Simulation summary

| crystal | symmetry | measured | theory | average volume per atom [Å3/atom] |
|---|---|---|---|---|
| Sc3AsSe2I2 | Immm | - | HSE06+D3 | 26.1 |
| RhLaSb | Pnma, #62 | - | r²SCAN+rVV10 | 23.2 |
| Ba2MoO5 | P4mm | - | r²SCAN+U | 17.8 |
| NaTaN2 | P2/c | - | r2SCAN meta-GGA | 11.9 |
| Li7F | R-3m, #166 | - | r²SCAN+rVV10 | 17.0 |
| Na2KB3O6 | Cc, #9 | - | r2SCAN meta-GGA | 12.0 |
| ZnCuBaH | P4/nmm, #129 | - | r2SCAN meta-GGA | 21.7 |
| TaAlO4 | I41md, #109 | TaAlO4 (C2/m): volume 11.73 Å³/atom (diffraction) | r2SCAN meta-GGA | 10.3 |
| AlCuLi2 | P42/mmc, #131 | - | r²SCAN+rVV10 | 13.8 |
| Mn2SrN2 | P-3m1, #164 | - | r2SCAN meta-GGA | 13.8 |
| LuBr3 | P63/mmc, #194 | - | r²SCAN+rVV10 | 36.5 |
| Re2Sc2C3 | C2/m, #12 | - | r²SCAN+rVV10 | 12.7 |
| IrDySi3 | I4mm, #107 | - | r2SCAN meta-GGA | 17.0 |
| RbSb4O6Cl | P6/mmm, #191 | - | r²SCAN+rVV10 | 21.9 |
| PdBa2SiC6 | P-6m2, #187 | - | r2SCAN meta-GGA | 16.2 |
| Be3WN4 | I-42m | - | r2SCAN meta-GGA | 8.9 |